Computed values

Q: What does LDA give for orthorhombic RhIr₃O₈ (Cmmm) ((001) biaxial strain, ε = +1%)?
A: The lattice parameter a is 6.346 Å, the b-axis lattice constant is 6.363 Å, the c is 6.218 Å, the mass per unit volume is 10.68 g/cc, the mean nearest-neighbor separation is 1.953 Å and the smallest first-neighbour distance of oxygen is 1.948 Å.

In the lab, unstrained BaSe3 (P-421m) shows a volume of 28.15 Å³/atom (diffraction).
Task: estimate the r2SCAN result for tetragonal BaSe₃ (P4̄2₁m) ((001) biaxial strain, ε = +2.25%).
Answer: volume per atom 29.8 Å^3/atom

Q: What does r2SCAN give for tetragonal LaOF (remark: doubtful: it includes the strain energy of another functional's geometry)?
A: The total energy with respect to the R3̄m structure is 2.27 meV per atom.

Task: estimate the PET-OMat-S (machine-learned potential) result for Fe2IrPd (P4/mmm) (-1.6% biaxial strain in the (001) plane).
Answer: volume per atom 13.3 Å^3/atom

Task: estimate the PET-OMat-S (machine-learned potential) result for TaWS8 (P422).
Answer: bulk modulus 64 GPa

Task: estimate the PBEsol result for Hf2Zr3Ti3N8 (P2/m) (-1.5% biaxial strain in the (001) plane).
Answer: electronic DOS in a window of about ±0.4 eV centered on the Fermi energy 0.343 states/eV per atom, ΔE vs. the undeformed cell 10.69 meV per atom and average of the two in-plane principal stresses (tension taken as positive) -10.94 GPa

Q: What does PBEsol give for rhombohedral Zn₂SnGeO₆ (R3) (remark: doubtful)?
A: The directional harmonic mean hole mass ⟨1/mh*⟩⁻¹ is 2.586 m_0.

Task: estimate the r2SCAN result for tetragonal Ca₂BiNbO₆ (I4/m).
Answer: conduction-band effective mass 0.64 m_0

Q: What does PBEsol give for rhombohedral Zr₂CN (R3̄m)?
A: The lattice parameter a is 3.263 Å, the c is 15.98 Å, the mass per unit volume is 7.052 g/cc and the mean nearest-neighbor separation is 2.304 Å.

Measurements on Si0.5Ge0.5 (alloy, amorphous) find an optical gap of 1.45 eV (film, hydrogenated a-Si,Ge:H, about 50 at.% Ge, glow discharge, Tauc plot).
Q: What does HSE06@PBE give for tetragonal ordered Si₀.₅Ge₀.₅ (I4̄m2) (under uniaxial strain of +3% in the [110] direction)?
A: The calculated energy gap is 0.84 eV.

Q: What does PET-OMat-S (machine-learned potential) give for cubic YZrPt₄ (F4̄3m)?
A: The bulk modulus is 178 GPa.

Task: estimate the PBE result for orthorhombic AgIn (Imma).
Answer: electronic DOS in a window of about ±0.4 eV centered on the Fermi energy 0.322 states/eV per atom